Cs4KRb3Te4 [P-43m] / GGA-PBEsol / shear modulus (Hill average) 4.64 GPa / Young's modulus (Hill average) 12.33 GPa / highest zone-centre vibration of the computed cell 88.20 cm⁻¹ / energy of mixing from CsRbTe and CsKTe in the F-43m structure 0.317 meV/atom / Poisson's ratio (Hill average) 0.330 / longitudinal speed of sound in a polycrystal 2.285 km/s
Hg4SSeTe2 [P-42m] / Stillinger-Weber (force field) / shear modulus (Hill average) 16.55 GPa / Young's modulus (Hill average) 44.62 GPa / elastic constant C11 65.02 GPa / elastic constant C12 39.28 GPa / elastic constant C13 41.47 GPa / elastic constant C33 66.59 GPa
SnCd2SSe2 [P3m1] / PET-MAD-S 1.6 (machine-learned potential) / shear modulus (Hill average) 27.01 GPa / Young's modulus (Hill average) 70.85 GPa / elastic constant C11 96.73 GPa / elastic constant C12 45.05 GPa / elastic constant C13 46.29 GPa / elastic constant C33 94.84 GPa
K4SeS5 [Cm] / PET-MAD-S 1.6 (machine-learned potential) / shear modulus (Hill average) 11.45 GPa / Young's modulus (Hill average) 28.65 GPa / Poisson's ratio (Hill average) 0.252 / longitudinal speed of sound in a polycrystal 3.813 km/s / transverse speed of sound in a polycrystal 2.196 km/s / elastic Debye temperature 240.0 K
MnAuGa [P6_3/mmc] / PET-OMat-S (machine-learned potential) / shear modulus (Hill average) 29.61 GPa / Young's modulus (Hill average) 80.58 GPa / elastic constant C11 167.6 GPa / elastic constant C12 109.6 GPa / elastic constant C13 53.16 GPa / elastic constant C33 128.6 GPa
MgZnCd2Se4 [Cm] / MACE-MPA-0 (machine-learned potential) / shear modulus (Hill average) 16.55 GPa / Young's modulus (Hill average) 44.17 GPa / highest zone-centre vibration of the computed cell 262.7 cm⁻¹ / Poisson's ratio (Hill average) 0.334 / longitudinal speed of sound in a polycrystal 3.752 km/s / transverse speed of sound in a polycrystal 1.872 km/s
W2Mo2SiGe7 [I4mm] / PET-OMat-S (machine-learned potential) / shear modulus (Hill average) 128.4 GPa / Young's modulus (Hill average) 304.5 GPa / highest zone-centre vibration of the computed cell 327.8 cm⁻¹ / energy of mixing from WMoGe4 and WMoSi4 in the P4/mmm structure 15.51 meV/atom / Poisson's ratio (Hill average) 0.186 / longitudinal speed of sound in a polycrystal 5.771 km/s
LiTiIrSn [F-43m] / PET-OMAD-S (machine-learned potential) / shear modulus (Hill average) 56.72 GPa / Young's modulus (Hill average) 150.7 GPa / elastic constant C11 188.6 GPa / elastic constant C12 124.8 GPa / elastic constant C44 83.41 GPa / Poisson's ratio (Hill average) 0.328
ScZr2Al [I4/mmm] / PET-MAD-S 1.6 (machine-learned potential) / shear modulus (Hill average) 27.95 GPa / Young's modulus (Hill average) 74.59 GPa / elastic constant C11 99.48 GPa / elastic constant C12 89.56 GPa / elastic constant C13 49.40 GPa / elastic constant C33 104.8 GPa
SrCdSn [P6_3mc] / PET-OMat-S (machine-learned potential) / shear modulus (Hill average) 25.21 GPa / Young's modulus (Hill average) 61.68 GPa / elastic constant C11 75.97 GPa / elastic constant C12 30.36 GPa / elastic constant C13 21.63 GPa / elastic constant C33 47.16 GPa
TlVF6 [R-3m] / PET-MAD-S 1.6 (machine-learned potential) / shear modulus (Hill average) 7.29 GPa / Young's modulus (Hill average) 19.35 GPa / elastic constant C11 39.06 GPa / elastic constant C12 16.01 GPa / elastic constant C13 5.22 GPa / elastic constant C33 38.07 GPa
RbSnAs [R3m] / MACE-MPA-0 (machine-learned potential) / shear modulus (Hill average) 15.30 GPa / Young's modulus (Hill average) 37.94 GPa / elastic constant C11 50.28 GPa / elastic constant C12 13.21 GPa / elastic constant C13 12.28 GPa / elastic constant C33 43.30 GPa
Ta2MoZn [P4/mmm] / PET-MAD-S 1.6 (machine-learned potential) / shear modulus (Hill average) 70.96 GPa / Young's modulus (Hill average) 188.1 GPa / elastic constant C11 248.8 GPa / elastic constant C12 146.7 GPa / elastic constant C13 142.4 GPa / elastic constant C33 257.2 GPa
Y2CoGa3 [Cm] / PET-OMat-S (machine-learned potential) / shear modulus (Hill average) 36.00 GPa / Young's modulus (Hill average) 93.82 GPa / Poisson's ratio (Hill average) 0.303 / longitudinal speed of sound in a polycrystal 4.467 km/s / transverse speed of sound in a polycrystal 2.374 km/s / elastic Debye temperature 294.3 K
Ta2WNbP4 [P-6m2] / SevenNet-l3i5 (machine-learned potential) / shear modulus (Hill average) 113.9 GPa / Young's modulus (Hill average) 292.5 GPa / elastic constant C11 300.4 GPa / elastic constant C12 132.8 GPa / elastic constant C13 193.2 GPa / elastic constant C33 495.3 GPa
TiTa4NbC6 [P3m1] / PET-MAD-S 1.6 (machine-learned potential) / shear modulus (Hill average) 150.2 GPa / Young's modulus (Hill average) 374.6 GPa / elastic constant C11 436.4 GPa / elastic constant C12 126.5 GPa / elastic constant C13 178.6 GPa / elastic constant C33 384.8 GPa
Ge7S5Se2 [R-3m] / GGA-PBEsol / shear modulus (Hill average) 52.14 GPa / Young's modulus (Hill average) 125.3 GPa / elastic constant C11 135.7 GPa / elastic constant C12 28.54 GPa / elastic constant C13 46.63 GPa / elastic constant C33 116.0 GPa
alpha-germanium monotelluride / PET-OMAD-S (machine-learned potential) / shear modulus (Hill average) 26.66 GPa / Young's modulus (Hill average) 65.39 GPa / elastic constant C11 87.02 GPa / elastic constant C12 20.18 GPa / elastic constant C13 27.89 GPa / elastic constant C33 45.76 GPa; vs measured: shear modulus = 23.4 GPa (ultrasonic pulse-echo time of flight), Young's modulus = 50.9 GPa (resonant ultrasound spectroscopy at room temperature)
VMoSb4 [Cm] / PET-OMAD-S (machine-learned potential) / shear modulus (Hill average) 67.62 GPa / Young's modulus (Hill average) 167.4 GPa / Poisson's ratio (Hill average) 0.238 / longitudinal speed of sound in a polycrystal 4.797 km/s / transverse speed of sound in a polycrystal 2.813 km/s / elastic Debye temperature 339.1 K
In6P4AsSb [P3m1] / GGA-PBEsol / shear modulus (Hill average) 27.65 GPa / Young's modulus (Hill average) 71.73 GPa / elastic constant C11 98.65 GPa / elastic constant C12 42.79 GPa / elastic constant C13 32.86 GPa / elastic constant C33 116.7 GPa
La6ZnGaIn4 [I4/mmm] / SevenNet-l3i5 (machine-learned potential) / shear modulus (Hill average) 8.96 GPa / Young's modulus (Hill average) 25.16 GPa / highest zone-centre vibration of the computed cell 104.7 cm⁻¹ / Poisson's ratio (Hill average) 0.404 / longitudinal speed of sound in a polycrystal 2.887 km/s / transverse speed of sound in a polycrystal 1.157 km/s
K2ZrTeO6 [Fm-3m] / SevenNet-0 (machine-learned potential) / shear modulus (Hill average) 95.10 GPa / Young's modulus (Hill average) 234.1 GPa / elastic constant C11 304.9 GPa / elastic constant C12 64.75 GPa / elastic constant C44 81.33 GPa / Poisson's ratio (Hill average) 0.231
LaAs2P [Pm] / PET-OMat-S (machine-learned potential) / shear modulus (Hill average) 35.78 GPa / Young's modulus (Hill average) 89.65 GPa / Poisson's ratio (Hill average) 0.253 / longitudinal speed of sound in a polycrystal 4.408 km/s / transverse speed of sound in a polycrystal 2.536 km/s / elastic Debye temperature 291.3 K
In4SeS3 [Pm] / SevenNet-0+D3(BJ) (machine-learned potential) / shear modulus (Hill average) 15.12 GPa / Young's modulus (Hill average) 39.96 GPa / highest zone-centre vibration of the computed cell 290.2 cm⁻¹ / energy of mixing from InS and InSe in the R-3m structure 4.463 meV/atom / Poisson's ratio (Hill average) 0.322